Formula & Symmetry & System & Method & Remark & Result & measured \\
\hline
La2AsSe & I41/amd & (001) surface, 6.1 Å film & HSE06 & - & computed bandgap energy 0.00 eV & - \\
NbW$_3$MoC$_5$ & P3m1 & - & SG4 & - & density of states N(E) averaged over approximately E$_F$ ± 0.4 eV 0.309 states/eV per atom & - \\
CsYCdBr6 & P312 & neutral Br interstitial, 27-atom cell, from the pure elements & LDA & doubtful: it includes the strain energy of another functional's geometry & E$_f$ 0.16 eV & - \\
Ta2PtPd4 & C2/m & (001) surface, 12.6 Å film & r2SCAN+SOC & - & computed bandgap energy 0.00 eV & - \\
LaPdAg$_2$In$_4$ & R$\bar{3}$m & neutral vacancy on the Pd sublattice ($\mathrm{V_{Pd}}$), 32 atoms per supercell & HSE06 & - & density of states N(E) averaged over approximately E$_F$ ± 0.4 eV 0.359 states/eV per atom & - \\
Ba$_8$IrO$_2$ & P$\bar{1}$ & neutral vacancy on the Ba sublattice ($\mathrm{V_{Ba}}$) (9-fold site), 33 atoms per supercell & r²SCAN & - & max. displacement of host atoms 0.827 Å & - \\
Ag$_2$Sn (1 0 0) & I4/mmm & 9.1 Å thick & HSE06 & doubtful: it includes the strain energy of another functional's geometry & surface energy γ 0.62 J/m^2 & - \\
Ba$_2$WO$_5$ & Pnma & Te replacing W ($\mathrm{Te_{W}}$), substitution level 1/4 & r²SCAN & - & computed largest spacing between adjacent energy levels near the Fermi level 3.266 eV; computed energy gap between occupied and unoccupied states 3.266 eV & undoped Ba2WO5 (Pnma): band gap 3.9 eV (powder, UV-vis diffuse reflectance) \\
SrCaMgP$_2$ & - & film with its surfaces parallel to the (110) planes, thickness: approx. 8 Å, indexing: ordered cell & PBEsol & - & ionization potential 3.09 eV & - \\
Al$_{12}$Co$_2$Ni & C2/m & - & r²SCAN & - & cell volume per atom 14.7 A^3/atom & - \\
Hf5CN4 & C2/m & - & PBEsol & - & density of states N(E) averaged over approximately E$_F$ ± 0.2 eV 0.277 states/eV per atom; Hill shear modulus 176.5 GPa; polycrystalline Young's modulus (Hill) 436.3 GPa; ν$_H$ 0.236; longitudinal sound velocity v$_l$ (polycrystalline) 6.090 km s⁻¹; aggregate shear-wave velocity V$_S$ 3.580 km s⁻¹ & - \\
monoclinic WO$_3$ & P2$_1$/c & - & r²SCAN & - & computed largest spacing between adjacent energy levels near the Fermi level 2.108 eV; computed energy gap between occupied and unoccupied states 2.108 eV & band gap 2.8 eV (approximate) \\
V$_2$MoB$_6$ & P6/mmm & neutral vacancy on the Mo sublattice ($\mathrm{v_{Mo}}$), 54 atoms per supercell & PBEsol & - & density of states N(E) averaged over approximately E$_F$ ± 0.4 eV 0.403 states/eV per atom & - \\
K$_4$AgCl$_5$ (1 0 0) & I4 & 9.5 Å thick & PBEsol & - & surface energy γ 0.16 J/m^2 & - \\
Fe3Co2PtNi6 & P3m1 & Ag substituting for Ni (site 2 of 6), 16.7% Ag & HSE06 & doubtful: the cell isn't fully relaxed & density of states N(E) averaged over approximately E$_F$ ± 0.4 eV 0.385 states/eV per atom; spin polarization around the Fermi energy -39.58 %; net spin magnetisation per cell 18.68 μ_B; maximum atom-resolved spin moment 3.457 μ_B & - \\
Y$_2$Ni$_2$Sn & - & film with its surfaces parallel to the (010) planes, approximately 11 Å thick, with Pt on the outermost Ni sites & PBEsol & - & density of states N(E) averaged over approximately E$_F$ ± 0.2 eV 0.696 states/eV per atom & - \\
Ru$_2$Co$_3$Ni (11$\bar{2}$0) & P3m1 & 3.9 Å thick & PBEsol & - & surface energy γ 3.01 J/m^2 & - \\
CrRuIr6 & P4/mmm & Ag substituting for Ru, 1 in 4 & PBEsol+DMFT & - & largest screened d-shell local moment in the paramagnetic phase 1.014 μ_B; maximum equal-time d-shell moment 2.314 μ_B & - \\
Ag2CdGeTe3S & P1 & - & r2SCAN+D3(BJ) & doubtful: it includes the strain energy of another functional's geometry & formation energy per atom -0.23 eV per atom & - \\
BaTiF$_6$ (11$\bar{2}$0) & R$\bar{3}$m & 11.1 Å thick & vdW-DF-cx & - & electron affinity 4.39 eV & - \\
Cs2MoO2S2 & C2/c & (001) surface, 13.1 Å film & SG4 & - & ionization potential 5.39 eV & - \\
CdHg$_6$SeTe$_6$ & Imm2 & In replacing Hg ($\mathrm{In_{Hg}}$) (site 1 of 3), substitution level 1/12 & HSE06 & - & computed energy gap between occupied and unoccupied states 0.000 eV & - \\
Zr$_2$In & P6$_3$/mmc & - & optB88-vdW & - & density of states N(E) averaged over approximately E$_F$ ± 0.2 eV 1.114 states/eV per atom & - \\
La$_2$SnSe$_5$ (1 0 0) & Pbam & 8.1 Å thick & HSE06 & - & computed bandgap energy 1.09 eV & bulk La2SnSe5 (phase not stated): optical gap 1.65 eV \\